At the PBEsol level, IrCu (P4/mmm, no. 123) (in the unit cell of NiCu) shows a calculated E$_{gap}$ of 0.0 eV.
According to PBEsol, HgTe (P63/mmc) has a calculated E$_{gap}$ of 0.0 eV. Experimentally, HgTe (F-43m) has a band gap of 0 eV (a semimetal, at an unstated temperature).
According to PBEsol, CoPdNi$_{2}$Ge$_{4}$ (Pm, no. 6) has a unit cell dimension a of 5.429 angstrom, a lattice parameter b of 3.406 angstrom, a unit-cell parameter c of 5.927 angstrom, a mass density of 8.686 g/cc, a mean nearest-neighbour distance of 2.351 angstrom and a conventional-cell β of 90.30 °.
At the PBE level, RhCo$_{2}$Al$_{3}$ (P$\bar{3}$m1, no. 164) shows a cell volume per atom of 12 Å^3/atom.
According to PBE, TiMo$_{2}$NiGe$_{8}$ (Pm, no. 6) has a cell volume per atom of 16 Å^3/atom.
According to EAM (force field), CoNi$_{7}$Al$_{8}$ (Pmmm, no. 47) (biaxially strained by -0.5% in the (001) plane) has an elastic strain energy of 0.272 meV per atom and a mean in-plane stress (negative in compression) of -0.769 GPa.
According to rev-vdW-DF2, PbTiO$_{3}$ (Amm2, no. 38) has a calculated direct band gap of 2.273 eV.
At the PBE level, GeMg2S6Ti (R3) shows a mass density of 3.066 g/cc, a mean nearest-neighbour distance of 2.423 angstrom, a unit cell dimension a of 6.270 angstrom, a unit-cell parameter c of 17.25 angstrom and a mean S-site bond distance (CN = 4) of 2.525 angstrom.
At the LDA level, WVS2Se2 (P-6m2) (remark: doubtful: it includes the strain energy of another functional's geometry) shows a heat of formation of -0.9 eV atom⁻¹.
At the r2SCAN level, Cd$_{3}$Zn$_{5}$S$_{8}$ (P3m1, no. 156) (uniaxial [1$\bar{1}$00] strain of +2%) shows an average transverse strain of -0.606 %.
According to MS2, Zr$_{4}$InAlC$_{2}$ (P$\bar{6}$m2, no. 187) has an average DOS within approximately ±0.2 eV of the Fermi level of 0.297 states/eV per atom.
At the optB88-vdW level, 4H-GeC (initial space group P63mc, form 2) shows a cell volume per atom of 12 Å^3/atom.
According to r2SCAN, Co2Si (P-62m) (at 5 GPa) has a magnetic moment per atom of 0.7 μ_B/atom.
At the LDA level, NaBr$_{2}$F (P4/mmm, no. 123) (external pressure of 0.5 GPa) shows a unit cell dimension a of 3.456 angstrom, a unit-cell parameter c of 7.173 angstrom, a mass density of 3.912 g/cc, a mean nearest-neighbour distance of 2.382 angstrom, a smallest first-neighbour distance of bromine of 2.333 angstrom and a longest Br bond length in the first coordination shell of 2.420 angstrom.
According to PBE, InAlN$_{2}$ (P3m1, no. 156) (external pressure of 6 GPa) has a softest optical mode frequency at q = 0 (negative if unstable) of 140.1 cm^-1.
At the PBE level, HfTaTi$_{2}$Si$_{4}$ (Pmm2, no. 25) shows a calculated E$_{gap}$ of 0.0 eV.